DFT results

hybrid DFT (HSE06) gives rhombohedral calcium lanthanum bismuth oxide (CaLa2BiO6) [No. 146] a theoretical VBM–CBM gap of 1.20 eV.

hybrid DFT (HSE06) predicts that tetragonal K2MnGeSe4 [No. 121] has a theoretical VBM–CBM gap of 2.60 eV.

r²SCAN+rVV10 gives Ba6In2OF [Fm-3m] a theoretical VBM–CBM gap of 0.00 eV.

GW (G0W0 from r²SCAN) predicts that orthorhombic ordered Mg0.5Zn0.5S [No. 26] has a theoretical VBM–CBM gap of 4.50 eV.

hybrid DFT (HSE06) gives trigonal iron gallium iridium oxide (FeGaIrO6) [No. 163] a theoretical VBM–CBM gap of 1.24 eV.

DFT (r2SCAN) gives orthorhombic vanadium aluminum germanide (V2Al5Ge5) [No. 63] a theoretical VBM–CBM gap of 0.00 eV.

hybrid DFT (HSE06) gives monoclinic Ra2N2H [No. 15] a theoretical VBM–CBM gap of 0.00 eV.

hybrid DFT (HSE06) gives triclinic C32H26O2 [No. 2] a theoretical VBM–CBM gap of 2.21 eV.

hybrid DFT (HSE06) gives cubic Ba2YbCmO6 [No. 225] a theoretical VBM–CBM gap of 0.75 eV.

DFT (r2SCAN) predicts that monoclinic CsHgHF6 [No. 8] has a theoretical VBM–CBM gap of 0.78 eV.

hybrid DFT (HSE06) predicts that SnS [R3m] has a theoretical VBM–CBM gap of 0.27 eV. In experiments on SnS (Pnma), the band gap is 1.01 eV (powder, diffuse reflectance spectroscopy).

hybrid DFT (HSE06) gives rhombohedral Na6Nb8O15(PO4)5 [No. 155] a theoretical VBM–CBM gap of 0.38 eV.

hybrid DFT (HSE06) gives triclinic calcium hafnium titanium oxide (CaHfTi2O7) [No. 2] a theoretical VBM–CBM gap of 4.63 eV.

hybrid DFT (HSE06) gives monoclinic ordered Sr0.5Ca0.5N2 [No. 5] a theoretical VBM–CBM gap of 0.27 eV.

DFT (r2SCAN) predicts that trigonal intermetallic CaCu8Sn3 [No. 156] has a theoretical VBM–CBM gap of 0.00 eV.

hybrid DFT (HSE06) predicts that cubic copper molybdenum oxide (Cu2MoO4) [No. 227] has a theoretical VBM–CBM gap of 1.99 eV.

DFT (r2SCAN) gives La2Mg2Sb2N [I4/mmm] a theoretical VBM–CBM gap of 0.00 eV.

r²SCAN+U predicts that monoclinic NiSn3(PO4)4 [No. 6] has a theoretical VBM–CBM gap of 1.28 eV.

hybrid DFT (HSE06) predicts that rhombohedral barium palladium germanide (Ba2PdGe) [No. 160] has a theoretical VBM–CBM gap of 0.00 eV.

hybrid DFT (HSE06) gives orthorhombic barium indium phosphide (Ba2InP2) [No. 36] a theoretical VBM–CBM gap of 0.00 eV.

hybrid DFT (HSE06) gives tetragonal Rb2PaI5Cl [No. 107] a theoretical VBM–CBM gap of 3.24 eV.

r²SCAN+rVV10 gives orthorhombic Cs3HSe [No. 59] a theoretical VBM–CBM gap of 2.85 eV.

hybrid DFT (HSE06) predicts that monoclinic strontium vanadium fluoride (SrVF5) [No. 14] has a theoretical VBM–CBM gap of 3.59 eV.

hybrid DFT (HSE06) gives triclinic SrGa2(P2O7)2 [No. 2] a theoretical VBM–CBM gap of 6.72 eV.

hybrid DFT (HSE06) gives rhombohedral ordered Rb2Se0.5S0.5 [No. 166] a theoretical VBM–CBM gap of 2.80 eV.

hybrid DFT (HSE06) gives monoclinic cesium thulium telluride (Cs3Tm11Te18) [No. 12] (remark: 4f levels left out) a theoretical VBM–CBM gap of 1.47 eV.

hybrid DFT (HSE06) predicts that VS2 [P-6m2] has a theoretical VBM–CBM gap of 0.93 eV.

DFT (r2SCAN) gives tetragonal intermetallic Hf2Ag [No. 139] a theoretical VBM–CBM gap of 0.00 eV.

hybrid DFT (HSE06) predicts that tetragonal K2PtI2Br4 [No. 139] has a theoretical VBM–CBM gap of 1.41 eV.

r²SCAN+U+rVV10 gives monoclinic rubidium cobalt indium chloride (RbCoInCl6) [No. 5] a theoretical VBM–CBM gap of 3.34 eV.

DFT (r2SCAN) gives hexagonal intermetallic Y2CoAl3 [No. 194] a theoretical VBM–CBM gap of 0.00 eV.

hybrid DFT (HSE06) predicts that monoclinic C5H4CdN2O5 [No. 14] has a theoretical VBM–CBM gap of 4.13 eV.